First-principles data

SrAu2O4 (I41/a) by HSE06 hybrid DFT -> volume per atom 14.0 Å³ per atom; vs experimental value: volume = 13.88 Å³/atom (diffraction)
Sr3V2O8 (R-3m) by HSE06 hybrid DFT -> volume per atom 14.1 Å³ per atom; vs experimental value: volume = 14.10 Å³/atom (diffraction)
ordered Hf0.5Zr0.5Ir (Pm), spin-unpolarized by r2SCAN meta-GGA -> volume per atom 17.9 Å³ per atom
kambaldaite (NaNi4(CO3)3(OH)3·3H2O) by r2SCAN+U -> volume per atom 8.8 Å³ per atom
Zr2V3Fe (R-3m) by r2SCAN meta-GGA -> volume per atom 16.1 Å³ per atom
PbPt2Te3 (P-3m1) by rev-vdW-DF2 -> volume per atom 26.1 Å³ per atom
MnAs2O6 (P-31m) by r2SCAN+U -> volume per atom 10.5 Å³ per atom
CdBe2Se3 (Cmc21) by r2SCAN+rVV10 -> volume per atom 20.1 Å³ per atom